K3TlF6 (Pn-3) | r2SCAN | density 3.84 g/cm³ | energy above competing phases 23 meV/atom | cohesive energy 3.63 eV/atom
LiGeSbTe (Pmn2$_{1}$) | HSE06 | net moment 0.00 μB/atom
Mg$_{4}$Pt$_{4}$Ga (I4/mmm), wavelength: 633, thickness: 10 | PBE, from the optical spectrum | plasma energy of the free electrons 6.08 eV
Li$_{2}$SiF$_{6}$ (R3) | r2SCAN | net moment 0.00 μB/atom
LiGaBr$_{4}$ (I$\bar{4}$) | r²SCAN+rVV10 | highest vibration at Γ, without the longitudinal shift 326 cm⁻¹ | strongest Raman line between 120 and 400 cm⁻¹ 203 cm⁻¹ | scattering efficiency of the strongest Raman line between 120 and 400 cm⁻¹ 322.9 10⁻⁹ per cm and steradian | scattering efficiency of all the Raman lines between 120 and 400 cm⁻¹, longitudinal ones aside 351.4 10⁻⁹ per cm and steradian | share of the strongest Raman line between 120 and 400 cm⁻¹ in the spectrum's area 42 %
Sc$_{4}$NiPt$_{3}$ (Im$\bar{3}$m) | r2SCAN | volume 17.3 Å³/atom
InTe (P-3m1) | HSE06 | calculated least direct gap 0.78 eV; vs measured: InTe (I4/mcm): band gap = 0.22 eV (polycrystal, optical absorption)
InPbBi (P$\bar{6}$m2) | r2SCAN | volume 30.9 Å³/atom
ordered Zr$_{0.5}$Ti$_{1.5}$As (I4/mmm) | r2SCAN | volume 16.8 Å³/atom
Ca$_{2}$IClF$_{2}$ (P4mm) | vdW-DF3-opt2 | energy of formation -3.15 eV/atom
KSr$_{2}$Cu$_{2}$Cl$_{2}$ (P$\bar{6}$m2) | r2SCAN | energy of formation -1.27 eV/atom
Cs2PtI6 (I4/mmm) | r²SCAN+rVV10 | volume 39.9 Å³/atom; vs measured: Cs2PtI6 (Fm-3m): volume = 38.59 Å³/atom (diffraction)